1. Al5Co2MnPtCu [Pm]: TPSS density of states within about 0.2 eV of the Fermi level 0.452 states/eV per atom, spin polarisation near the Fermi level 10.10 %, largest spin moment on one atom 1.346 μB
2. SrPbTi2O6 [P4/mmm], -1.2% biaxial strain in the (001) plane: GGA-PBE (remark: doubtful) mean electron mass 0.64 electron masses
3. Tb₂BiO₂ [I4/mmm], (100)-plane biaxial strain: +3%: r²SCAN density of states within about 0.2 eV of the Fermi level 0.524 states/eV per atom, spin polarisation near the Fermi level -76.42 %, largest spin moment on one atom 5.786 μB
4. VTaCSi [R3m], (0001)-plane biaxial strain: +1.2%: GGA-PBE lattice constant a 3.077 Å, lattice constant c 19.23 Å, density 8.594 g/cm³, mean distance to the nearest neighbour 2.235 Å, shortest distance from Ta to its first shell of neighbours 2.176 Å, longest distance from Ta to its first shell of neighbours 2.176 Å
5. Nb4ZrN5 [R-3m]: AM05 density of states within about 0.2 eV of the Fermi level 0.460 states/eV per atom
6. SnGe₂SiO₈ [Imm2], under 4 GPa: r²SCAN volume 9 Å³ per atom
7. Sc₂InAlN₄ [P2/m], (001)-plane biaxial strain: -1%: LDA lattice constant a 5.254 Å, lattice constant b 3.103 Å, lattice constant c 5.446 Å, density 5.705 g/cm³, mean distance to the nearest neighbour 2.150 Å, shortest distance from Al to its first shell of neighbours 2.102 Å
8. C15b Laves phase MgCu₄Sn: GGA-PBEsol density of states within about 0.2 eV of the Fermi level 0.151 states/eV per atom
9. Ba₂RuNbO₆ [P4/mmm], (001)-plane biaxial strain: +3%: LDA (VWN) density of states within about 0.2 eV of the Fermi level 0.396 states/eV per atom, spin polarisation near the Fermi level -18.47 %, largest spin moment on one atom 0.707 μB
10. SrGa2 [P6/mmm], -1.5% uniaxial strain along [1-100]: PET-MAD-S 1.6 (machine-learned potential) lowest optical phonon at the zone centre (negative if imaginary) 92.53 cm⁻¹
11. Pd₃In₂PCl [R3m], under 5 GPa: GGA-PBEsol lattice constant a 5.600 Å, lattice constant c 13.64 Å, density 8.272 g/cm³, mean distance to the nearest neighbour 2.425 Å, shortest distance from Pd to its first shell of neighbours 2.260 Å, longest distance from Pd to its first shell of neighbours 2.818 Å
12. 2-manganese tetraphosphide: GGA-PBEsol volume 14 Å³ per atom [experimental value: volume 14.61 Å³/atom (diffraction)]
13. ZrW₃TiC₅ [R3m], (0001)-plane biaxial strain: -2.4%: r²SCAN density of states within about 0.2 eV of the Fermi level 0.382 states/eV per atom
14. Al₂SeS [P6̄m2]: r2SCAN+rVV10 hole mass (harmonic mean over directions) 0.587 m_e
15. AuAlCl₂Br₂ [Cm]: r²SCAN calculated smallest direct gap 1.760 eV
16. AgAl₅ [P2/m]: PBE+D3 (remark: doubtful: the k-mesh, or the interpolation on it, may be too coarse) density of states within about 0.2 eV of the Fermi level 0.367 states/eV per atom
17. Pb₂TiSnO₆ [Pmm2]: MS2 (remark: doubtful: it includes the strain energy of another functional's geometry) energy of formation -2.0 eV per atom
18. FePtNi₂ [Fm3̄m]: MACE-MPA-0 (machine-learned potential) lowest optical phonon at the zone centre (negative if imaginary) 135.2 cm⁻¹
19. Mg₂SSe [P4̄m2], uniaxially strained by -0.8% along [001]: GW (G₀W₀@PBE) calculated smallest direct gap 4.292 eV
20. NbFe2As12 [C2/c]: GGA-PBE net moment 0.0 μB per atom
21. SrNi₂Ge₂ [I4/mmm], under 6 GPa: GGA-PBE lattice constant a 4.112 Å, lattice constant c 10.03 Å, density 6.857 g/cm³, mean distance to the nearest neighbour 2.526 Å, shortest distance from Sr to its first shell of neighbours 3.210 Å, longest distance from Sr to its first shell of neighbours 4.112 Å [experimental value: SrNi2Ge2 (I4/mmm) at ambient pressure: a = 4.181, c = 10.251 Å (powder XRD)]
22. BaSrHf₂O₆ [P4/mmm], (110)-plane biaxial strain: -3%: PET-OMAD-S (machine-learned potential) volume 13 Å³ per atom
23. boron monoarsenide [P6₃/mmc]: GGA-PBEsol density 5.846 g/cm³, mean distance to the nearest neighbour 2.302 Å, lattice constant a 3.206 Å, lattice constant c 5.472 Å, shortest distance from B to another atom 2.302 Å [experimental value: BAs (zincblende, F-43m): density 5.22 g/cm³ (300 K)]
24. cupric sulfide [F4̄3m]: GGA-PBE density of states within about 0.2 eV of the Fermi level 0.848 states/eV per atom, mean Fermi velocity 4.779 10⁵ m/s
25. Ga2AlAs3 [Imm2], +2% biaxial strain in the (001) plane: LDA calculated band gap 0.6 eV
26. Tl2Na3Ag3Se4 [Cm]: MACE-MPA-0 (machine-learned potential) bulk modulus 18 GPa
27. RbLiNb₂S₆ [R32]: r²SCAN (remark: doubtful: it includes the strain energy of another functional's geometry) energy of formation -1.0 eV per atom
28. Ge₅Si₇ [P3m1]: PW91 (remark: doubtful: it includes the strain energy of another functional's geometry) energy of formation 0.0 eV per atom
29. InGaAs₂ [Cm]: SCAN (remark: doubtful: the gap is so narrow that the bands may be crossed or inverted) calculated smallest direct gap 0.051 eV [experimental value: Ga0.5In0.5As (alloy, F-43m): band gap 0.81 eV]
30. Ge₂Bi₂Te₅ [Cm], (100)-plane biaxial strain: +2%: PBE0@PBE (remark: doubtful: the step to a band edge, which was taken from another method's bands, may not hold here) calculated smallest direct gap 1.276 eV
31. Sr3HfSnO7 [I4mm]: WC hole mass (harmonic mean over directions) 1.329 m_e
32. Ba2ScNbO6 [P4/mmm]: LDA calculated smallest direct gap 0.474 eV